| crystal | symmetry | method | remark | volume per atom [Å³ per atom] | expt. |
|---|---|---|---|---|---|
| α-bismuth triborate | C2, monoclinic | AM05 | it relaxed far from the starting structure | 12 | volume 11.13 Å³/atom (diffraction) |
| LaB6 | Pm-3m | r²SCAN, at 300 K with vibrations | - | 10 | volume 10.26 Å³/atom (diffraction) |
| perovskite RbMnF3 | Pm-3m | r²SCAN+D3 | - | 15 | - |
| fluorite-type titanium hydride | - | rev-vdW-DF2 | - | 7 | volume 7.42 Å³/atom (diffraction) |
| Ni3TeO6 | R3 | revPBE+D3 | D3 may have made this false | 10 | volume 10.37 Å³/atom (292 K, diffraction) |
| cubic ytterbium dialuminide | Fd-3m, cubic | DFT-PBEsol | - | 20 | - |
| monoclinic osmium digermanide | C2/m, monoclinic | optB86b-vdW | - | 16 | - |
| bcc molybdenum | - | r²SCAN+D4 | - | 16 | volume 15.57 Å³/atom (diffraction) |